| compound | symmetry | system | functional | remark | result | measured |
|---|---|---|---|---|---|---|
| CsRbSe (cesium rubidium selenide) | #129 | - | PET-OMAD-S (machine-learned potential) | - | volume per atom 41.0 Å³ per atom | - |
| PtNi$_3$Se$_6$ (platinum nickel selenide) | #146 | - | TM | - | density of electronic states g(E) within roughly 0.2 eV on either side of the Fermi level 0.537 states/eV per atom | - |
| CdHg4Te5 | R3m | - | Stillinger-Weber (force field) | - | volume per atom 33.8 Å³ per atom | - |
| D0a NbNi$_3$ | - | biaxially strained by +1.6% in the (010) plane | r2SCAN | - | cell length a 4.282 Å; cell length b 5.007 Å; cell length c 4.584 Å; D$_{calc}$ 9.090 g cm⁻³; mean nearest-neighbor separation 2.503 Å; shortest bond length from Nb to its first coordination sphere 2.509 Å | NbNi3 (Pmmn): a = 4.26, b = 5.116, c = 4.565 Å (diffraction, on the paper's own axes) |
| Rh2Ni3 | Immm | -1.5% biaxial strain in the (100) plane | LDA | - | magnetic moment 0.00 Bohr magnetons per atom | - |
| LiRuF$_6$ (lithium ruthenium fluoride) | #149 | biaxially strained by +2.4% in the (0001) plane, cell otherwise fixed | DD-RSH-CAM | - | magnetic moment 0.38 Bohr magnetons per atom | - |
| ordered Hf$_{0.5}$Zr$_{0.5}$Au$_2$CuZn$_2$ | #12 | - | PBEsol | - | density of electronic states g(E) within roughly 0.4 eV on either side of the Fermi level 0.500 states/eV per atom; Hill shear modulus 23.86 GPa; VRH-averaged elastic modulus E 67.76 GPa; highest phonon frequency at q = 0 for the cell used in the calculation 205.2 1/cm; isotropic Poisson ratio (VRH) 0.420; longitudinal sound speed in the polycrystalline material 3.712 km/s | - |
| Ti-Rh-Au compound TiRhAu | #15 | - | HSE06 | without LO-TO splitting | ω$_{max}$(Γ) 247 1/cm | - |
| Y$_4$AsP$_2$Se | #10 | - | r²SCAN+SOC | - | formation enthalpy -1.99 eV per atom | - |
| Ca2SeF2 | I4/mmm | - | HSE06 | - | theoretical E$_g$^dir 4.127 eV; directionally averaged hole effective mass (harmonic mean) 0.659 mₑ | - |
| NaLi2LaBi2 | P-3m1 | - | PBEsol | - | lowest optical-branch frequency at the BZ center (negative for an imaginary mode) 66.93 1/cm; lattice thermal conductivity at 300 K, averaged over x, y and z 3.218 W m-1 K-1; in-plane (⊥ c) lattice thermal conductivity at 300 K 3.672 W m-1 K-1; κ$_L$ along the c axis at 300 K 2.311 W m-1 K-1; lattice thermal conductivity (κ$_{xx}$ + κ$_{yy}$ + κ$_{zz}$)/3 at 300 K with one isotope per element 3.238 W m-1 K-1 | - |
| La-Cu compound La$_2$Cu | #140 | - | r²SCAN+rVV10 | - | density of electronic states g(E) within roughly 0.2 eV on either side of the Fermi level 1.134 states/eV per atom | - |